Computed values

Calculations on TiCo₂Al₅ in P2/m, monoclinic with DFT-r2SCAN yield an enthalpy of formation of -0.2 eV atom⁻¹.
With MACE-MPA-0 (machine-learned potential), we obtain for TiRuNi₃In₃ in Amm2, orthorhombic an average volume per atom of 15 A^3/atom.
Experimentally, unstrained C8H6S2 (P21/c) has a volume of 11.00 Å³/atom (100 K, diffraction). Calculations on C₈H₆S₂ in P2₁/c, monoclinic (+1.5% [001] uniaxial strain) with r²SCAN+D3(BJ) yield an average volume per atom of 11 A^3/atom.
With DFT-HSE06, we obtain for Ba₂Pb₄HfO₈ in I4/mmm, tetragonal (pressure: 9 GPa) a volume change of -7.937 %.